DFT results

| crystal | symmetry | system | theory | remark | result | lab value |
|---|---|---|---|---|---|---|
| MoYSe3 | P-1, no. 2 | - | r2SCAN+rVV10 | the magnetic order is undecided | largest atomic magnetic moment 0.56 μB; μ_0M_s 0.00 T; magnitude of the spin polarisation P at the Fermi energy 0.00 %; E(lowest non-FM order) − E(FM) -3 meV per magnetic atom | - |
| Rh2SbTe6 | Pmn21, no. 31 | - | r2SCAN+rVV10 | - | V/N 26.9 Å³ per atom | - |
| Ti3SrO4 | C2/m, no. 12 | - | r2SCAN+U | - | total magnetic moment per atom 0.00 μB/atom | - |
| Y2Be2ZrO7 | P-421m | - | HSE | - | calculated minimum direct band gap 5.88 eV; calculated electronic band gap Eg with SOC included 5.69 eV | - |
| FeLiSe2 | P42/mcm, no. 132 | - | r2SCAN+rVV10 | - | total magnetic moment per atom 0.00 μB/atom | - |
| CaMgRh2O5 | Pmc21 | - | r²SCAN | - | formation energy from the elements -1.91 eV per atom | - |
| MnYTe3 | P21/m, no. 11 | - | r2SCAN+rVV10 | - | largest atomic magnetic moment 4.35 μB; μ_0M_s 0.00 T; magnitude of the spin polarisation P at the Fermi energy 0.00 %; E(lowest non-FM order) − E(FM) -82 meV per magnetic atom | - |
| CuNi2Li6N3 | R-3, no. 148 | - | r²SCAN | - | density 3.45 g/cc; E_coh per atom 3.47 eV per atom; N(EF) 0.029 per eV per atom | - |
| GaNiMn | I4mm, no. 107 | - | r²SCAN | - | V/N 13.1 Å³ per atom | - |
| InGeSb | P3, no. 143 | - | r2SCAN+rVV10 | - | V/N 30.5 Å³ per atom | - |
| Pd5Te3 | Ama2, no. 40 | - | r2SCAN+rVV10 | - | density 9.31 g/cc; formation energy ΔEcp relative to the most competing phases 18 meV/atom; E_coh per atom 4.07 eV per atom; N(EF) 0.39 per eV per atom | - |
| GaLiS2 | I-42d, no. 122 | - | r2SCANh | - | calculated bandgap energy 3.50 eV | GaLiS2 (Pna21): band gap = 3.93 eV (300 K, optical absorption) |
| InTiO | Cmc21 | - | r²SCAN | - | density 6.38 g/cc; E_coh per atom 5.13 eV per atom; N(EF) 0.22 per eV per atom | - |
| MnPtO3 | R3c | - | r2SCAN+U | - | μ_0M of the weak FM component 10.2 mT | - |
| ZnSiBi2 | I-42d, no. 122 | treated as non-magnetic | r2SCAN+rVV10 | - | calculated bandgap energy 0.00 eV | - |
| SrCaSc2O5 | Pnma | - | r²SCAN | - | density 4.20 g/cc; formation energy ΔEcp relative to the most competing phases 39 meV/atom; E_coh per atom 6.42 eV per atom | - |